tetragonal Rb2SrCdAs2 in P-4m2, #115 / DFT (r2SCAN) / conduction-band effective mass 0.14 m₀
trirutile magnesium ditantalate, +3% uniaxial strain along [110] / DFT-PBEsol / conduction-band effective mass 1.59 m₀
trigonal ZnGa2S4 (zinc gallium sulfide) in P-3m1, #164, at 2 GPa / rev-vdW-DF2 / conduction-band effective mass 0.20 m₀
tetragonal RbMg4PAs2 in P4/mmm, #123 / AM05 / conduction-band effective mass 0.36 m₀
triclinic La2AgAuO4 in P-1, #2, +2% uniaxial strain along [010] / PBEsol+D3(BJ) / conduction-band effective mass 0.63 m₀
rhombohedral Al4BP5 in R3m, #160 / optB88-vdW / conduction-band effective mass 0.22 m₀
bismuthinite (Bi2S3) in Pnma, +3% biaxial strain in the (100) plane, other dimensions held / r2SCAN+D3(BJ) / conduction-band effective mass 0.41 m₀; vs measured: Bi2S3 (Pnma): electron mass = 0.76 m_e (polycrystal, 3.4e+19 carriers per cm³, 295 K)
trigonal Na2PbMnP2O8 in P-3m1, #164 / DFT-PBEsol (remark: doubtful) / conduction-band effective mass 1.12 m₀
monoclinic V2OH2F2 in C2/c, #15, +3.6% shear strain between [010] and [001] / optB88-vdW (remark: doubtful) / conduction-band effective mass 2.35 m₀
rhombohedral CS2 (carbon bisulfide) in R-3m, #166 / GLLB-SC (remark: doubtful) / conduction-band effective mass 2.18 m₀
orthorhombic B6NP5 in Pmm2, #25, +3% biaxial strain in the (001) plane / r2SCAN+D4 / conduction-band effective mass 0.37 m₀
trigonal BAl3P3As in P3m1, #156 / mBEEF / conduction-band effective mass 0.23 m₀
monoclinic Ca2LaNbO6 in C2/m, #12 / DFT-PBEsol / conduction-band effective mass 0.87 m₀
triclinic C6H22Br4N2Sn in P-1, #2, at 2 GPa / HSE06+D3(BJ) / conduction-band effective mass 0.96 m₀
MgPb3S2Se2 in R3m / OFR2 / conduction-band effective mass 0.26 m₀
SrLaAgSe3 in C2/m / DFT (r2SCAN) / conduction-band effective mass 0.45 m₀
C2I4O2Pt2 in C2/c, +1.6% biaxial strain in the (010) plane, other dimensions held / r2SCAN+D3(BJ) (remark: doubtful) / conduction-band effective mass 2.16 m₀
tetragonal KHBr2 in I4/mcm, #140, +1.5% shear strain between [001] and [100] / BEEF-vdW / conduction-band effective mass 0.38 m₀
α-nitrogen(IV) oxide / rev-vdW-DF2 / conduction-band effective mass 4.34 m₀
rhombohedral PAt3 in R-3, #148, -0.75% biaxial strain in the (0001) plane / TASK / conduction-band effective mass 0.34 m₀
Zn7PbSe7Te in P3m1 / DFT-PBEsol (remark: doubtful: the gap is so narrow that the bands may be inverted) / conduction-band effective mass 0.83 m₀
cubic TaNiGa in F-43m, #216 / DFT (r2SCAN) / conduction-band effective mass 0.36 m₀
orthorhombic In4GeO4 in Cmc2_1, #36 / DFT (r2SCAN) / conduction-band effective mass 0.14 m₀
monoclinic Sr2Y2O2S3 in C2/m, #12, on the lattice of Sr2Bi2O2S3 / DFT-PBEsol (remark: doubtful) / conduction-band effective mass 0.68 m₀